Simulation summary

Ti5N4 (space group I4/m) | GGA-PBEsol | volume per atom 10.3 Å³ per atom
tetragonal CoFe₂Pd (space group I4/mmm) | PET-OMat-S (machine-learned potential) | polycrystalline shear modulus in the Voigt-Reuss-Hill approximation 48.54 GPa | polycrystalline Young's modulus (Hill) 130.7 GPa | elastic modulus C11 160.6 GPa | elastic modulus C12 110.8 GPa | elastic modulus C13 142.6 GPa | elastic modulus C33 218.5 GPa
hexagonal InNi₂ | mBEEF | volume per atom 13.6 Å³ per atom [observed: volume = 13.56 Å³/atom (diffraction)]
tetragonal As₂CsMg₄Sb (space group P4/mmm) | r²SCAN | incompressibility 27 GPa
monoclinic Co₃Ni₇ (space group C2/m) | PBEsol+DMFT | highest long-lived on-site d-electron moment in the paramagnetic (PM) phase 1.313 μ_B | largest instantaneous d-shell magnetic moment 1.755 μ_B | effective mass enhancement 2.611
trigonal CO₂Zr₆ (space group P3̄1m) | r²SCAN | density 6.714 g cm⁻³ | average nearest-neighbour interatomic distance 2.291 Å | lattice constant a 5.683 Å | c 5.230 Å | mean Zr-site bond distance (CN = 3) 2.302 Å
orthorhombic CdCu₂S₂Se₂Sn (space group Amm2) | HSE | energy relative to the Fmm2 ordering -0.768 meV atom⁻¹
tetragonal Ce₂Pt₄Sn₃Zn (space group P4̄m2) | r²SCAN (remark: doubtful: it includes the strain energy of another functional's geometry) | formation energy from the elements -0.83 eV per atom
tetragonal BrCl₃Cs₂Ge (space group I4mm), lattice parameters set to Cs₂SnCl₃Br values | DFT-LDA | effective mass of electrons 0.28 m_0
CdMg3Se2Te2 (space group R3m) | DD-r2SCANH | calculated minimum direct energy gap 2.747 eV
tetragonal CoInMn (space group I4mm) | GGA-PBEsol | Poisson's ratio (Hill) 0.297 | v_L (polycrystal) 4.831 km/s | isotropic aggregate V_S 2.595 km/s | Debye temperature Θ_D from the average sound velocity 353.8 K
Nb2Ti3V4 (space group P-3m1), +1% biaxial strain in the (0001) plane | HSE | calculated band gap 0.00 eV
hexagonal CsPZn (space group P6̄m2), -0.8% [11̄00] uniaxial strain | vdW-DF2 | effective mass of electrons 0.08 m_0
In6PAs2Sb3 (space group Cm) | r²SCAN | volume per atom 31.3 Å³ per atom
tetragonal AlMn₂Zn (space group P4/mmm) | r2SCAN+SOC | total magnetic moment per atom 1.55 μ_B/atom
tetragonal AgAuLu (space group I4mm) | HSE (remark: without LO-TO splitting) | highest-frequency Γ mode without LO–TO splitting 145 cm^-1
BaAl2ZrO6 (space group R32), on the lattice of BaAl2TiO6 | B3PW91 | calculated band gap 4.83 eV
monoclinic Nb₃Ru₂Si₄Ta (space group Cm) | GGA-PBEsol | volume per atom 14.8 Å³ per atom
tetragonal NbPt₃ (space group I4/mmm), under biaxial strain of +1.2% in the (001) plane | vdW-DF3-opt1 | Fermi velocity averaged over the Fermi surface 4.446 10⁵ m/s
trigonal Al₂AsBN₂ (space group P3m1) | r²SCAN | incompressibility 175 GPa
Sr2AsCl (space group R-3m) | HSE | lattice constant a 4.516 Å | c 21.48 Å | density 3.751 g cm⁻³ | average nearest-neighbour interatomic distance 3.109 Å
trigonal O₆SnSrTe (space group P312) | PBE0 | calculated band gap 5.40 eV
trigonal C₅NbSi₃Ta (space group P3m1), -1% [11̄00] uniaxial strain | r²SCAN | volume per atom 11.9 Å³ per atom
monoclinic GaO₄Os (space group P2₁/c), under biaxial strain of -0.5% in the (100) plane | vdW-DF-cx | calculated band gap 0.00 eV
tetragonal C₂OsU₂ (space group I4/mmm), under biaxial strain of +2.4% in the (001) plane | GGA-PBEsol | mean density of states in a window of roughly ±0.2 eV centred on E_F 1.598 states/eV per atom | maximum atom-resolved spin moment 0.101 μ_B | E(ε) − E(0) 19.87 meV atom⁻¹ | mean in-plane stress (negative in compression) 8.984 GPa
dimorphite (As4S3) (space group Pnma), -1% biaxial strain in the (001) plane | SevenNet-0+D3(BJ) (machine-learned potential) (remark: doubtful: it relaxed to a cell whose proportions differ from the given one's by over 8%) | E(ε) − E(0) 0.226 meV atom⁻¹ | mean in-plane stress (negative in compression) -0.156 GPa
rhombohedral CoFe (space group R3̄m), lattice parameters set to FePt values | LDA (VWN) | calculated band gap 0.00 eV [observed: unstrained CoFe (phase not stated): band gap = 0 eV (metallic, no gap)]
Chevrel-phase Mo₃S₄, -0.75% [11̄00] uniaxial strain | non-SCC DFTB+LJ (tight binding) | volume per atom 21.5 Å³ per atom [observed: unstrained Mo3S4 (R-3): volume = 18.99 Å³/atom (diffraction)]
tetragonal Ni₂TaZn (space group P4/mmm) | r²SCAN | incompressibility 192 GPa
tetragonal GaKS₄Si (space group I4̄) | HSE | calculated band gap 4.36 eV
tetragonal CsH₈Pd₂Rb₃ (space group P4̄), pressurized to 1 GPa | HSEsol | calculated minimum direct energy gap 4.244 eV
tetragonal Ba₃O₆Tl₂ (space group I4/mmm) | SevenNet-0 (machine-learned potential) | formation energy from the elements -1.80 eV per atom